Simulation summary

crystal & symmetry & system & functional & remark & result & expt. \\
\hline
(001) monoclinic GaNbO4 surface & P2/c & 12.4 Å film & HSE & - & computed smallest valence-to-conduction band gap at the same k-point 4.297 eV & - \\
monoclinic BiSSbTe2 & Cm & sheet, 2 layers & HSE06@PBE & - & computed smallest valence-to-conduction band gap at the same k-point 0.816 eV & - \\
BeZn3S2Se2 & R3m & (11-20) surface, 9.5 Å film & HSE03 & - & computed smallest valence-to-conduction band gap at the same k-point 3.222 eV & - \\
(100) orthorhombic Cu2Se3Si surface & Cmc21 & 11.5 Å film & HSE & - & computed smallest valence-to-conduction band gap at the same k-point 2.167 eV & - \\
tetragonal BeNaP & P4/nmm & - & HSE & - & computed smallest valence-to-conduction band gap at the same k-point 2.278 eV & - \\
(11-20) rhombohedral ordered Cs0.8K0.2H surface & R-3m & 8.6 Å film & N12-SX & - & computed smallest valence-to-conduction band gap at the same k-point 2.631 eV & - \\
RhAsS & P213 & (110) surface, 4.1 Å film & HSE & - & computed smallest valence-to-conduction band gap at the same k-point 0.657 eV & - \\
α-Rb2Te & Pnma & (010) surface, 5.5 Å film & optB88-vdW & - & computed smallest valence-to-conduction band gap at the same k-point 1.283 eV & - \\
(100) monoclinic MgO5TiZr surface & C2/m & 10.0 Å film & WC & - & computed smallest valence-to-conduction band gap at the same k-point 2.729 eV & - \\
(001) orthorhombic CsGaHg2Se4 surface & I222 & 4.6 Å film & LDA & - & computed smallest valence-to-conduction band gap at the same k-point 2.037 eV & - \\
In2TeS4 & I4/m & (100) surface, 7.3 Å film & HSE & - & computed smallest valence-to-conduction band gap at the same k-point 2.757 eV & - \\
monoclinic Ag2SrTe2 & C2/c & - & r²SCAN+D3(BJ)-ATM & - & computed smallest valence-to-conduction band gap at the same k-point 1.452 eV & - \\
monoclinic GaIn3N6Sc2 & C2/m & - & r²SCAN & - & computed smallest valence-to-conduction band gap at the same k-point 1.056 eV & - \\
CsRbLa2O4 & P-6m2 & (11-20) surface, 3.7 Å film & GGA-PBEsol & - & computed smallest valence-to-conduction band gap at the same k-point 2.040 eV & - \\
monoclinic InSbSe & Pm & sheet, 4 layers & GAM & doubtful: the gap is so narrow that the bands may be crossed or inverted & computed smallest valence-to-conduction band gap at the same k-point 0.259 eV & - \\
(11-20) rhombohedral Al3As5BGa surface & R3m & 3.9 Å film & HSE & - & computed smallest valence-to-conduction band gap at the same k-point 2.401 eV & - \\
H4NI & P4/nmm & sheet, 1 layer & HISS & - & computed smallest valence-to-conduction band gap at the same k-point 5.925 eV; direction-averaged hole mass m_h (harmonic mean) 5.698 m_0 & - \\
LiRhS2 & P-3m1 & (10-10) surface, 6.2 Å film & HSE & - & computed smallest valence-to-conduction band gap at the same k-point 1.247 eV & - \\
monoclinic ordered Hf0.5Zr0.5S1.5Se0.5 & C2/m & sheet, 3 layers & rVV10 & - & computed smallest valence-to-conduction band gap at the same k-point 0.818 eV & - \\
(11-20) rhombohedral ordered In0.6Al0.4P0.8Sb0.2 surface & R3m & 8.3 Å film & HSE & - & computed smallest valence-to-conduction band gap at the same k-point 1.987 eV & - \\
rhombohedral PtS2 & R-3m & sheet, 1 layer & HSE06+D3 & - & computed smallest valence-to-conduction band gap at the same k-point 2.890 eV & - \\
(010) monoclinic BiO3Sc surface & P21/c & 11.1 Å film & HSE & - & computed smallest valence-to-conduction band gap at the same k-point 3.272 eV & - \\
monoclinic AuNaSe2 & P21/c & - & r²SCAN & - & computed smallest valence-to-conduction band gap at the same k-point 1.248 eV & - \\
ScSe2 & - & (001) film, about 10 Å thick, with Te for the outermost Se & HSEsol & - & computed smallest valence-to-conduction band gap at the same k-point 1.280 eV & - \\
(001) orthorhombic InLuO3 surface & Pnma & 10.8 Å film & HISS+SOC & - & computed smallest valence-to-conduction band gap at the same k-point 3.895 eV & - \\
(010) orthorhombic HgS3Zn2 surface & Fdd2 & 17.6 Å film & HSE & - & computed smallest valence-to-conduction band gap at the same k-point 2.401 eV & - \\
BaMgS2 & - & (001) film, about 9 Å thick (on the ordered crystal's own axes), with Pb for the outermost Ba & HSE & - & computed smallest valence-to-conduction band gap at the same k-point 2.519 eV & - \\
B-O5Ta2 & - & - & r²SCAN & - & computed smallest valence-to-conduction band gap at the same k-point 3.785 eV & O5Ta2 (Amm2): band gap 4.0 eV (powder, diffuse reflectance) \\
(110) monoclinic Ca4F2O3 surface & C2/m & 12.6 Å film & HSE & - & computed smallest valence-to-conduction band gap at the same k-point 3.404 eV & - \\
(100) tetragonal HI2K surface & I4/mcm & 11.8 Å film & HSE & - & computed smallest valence-to-conduction band gap at the same k-point 4.800 eV & - \\
In2Ga4Te5Se & Cm & sheet, 2 layers & r²SCAN+D3(BJ) & - & computed smallest valence-to-conduction band gap at the same k-point 1.604 eV & - \\
cubic BiLaNi & F-43m & - & HSEsol & - & computed smallest valence-to-conduction band gap at the same k-point 1.395 eV; direction-averaged hole mass m_h (harmonic mean) 0.166 m_0 & - \\